First-principles data

monoclinic Cu₃KS₂ (space group No. 12); HSE; calculated energy gap 1.53 eV [experiment: band gap = 1.46 eV (powder, UV-vis absorption)]
W2RhPt5 (space group Amm2); r²SCAN; optical absorption per unit volume of a small spherical particle in water between 400 and 700 nm 7.0 μm²/μm³; optical absorption per unit volume of a small spherical particle in water between 700 and 1350 nm 3.0 μm²/μm³
orthorhombic AlRh₅Ti₂ (space group No. 55); r²SCAN; abs(C_Q) for Al 4.71 MHz; highest-frequency Al NQR line 1.34 MHz
tetragonal CrLuO₄ (space group No. 98); r2SCAN+U; conduction-band density-of-states effective mass 6.0 m₀; effective DOS N_c (T = 300 K) 3.6e+20 per cm³; gap to the next-higher conduction band in the same spin channel 0.28 eV; separation between the spin-up and spin-down conduction band minima 0.66 eV; hole effective mass 5.4 m₀; hole DOS mass m_dh 9.4 m₀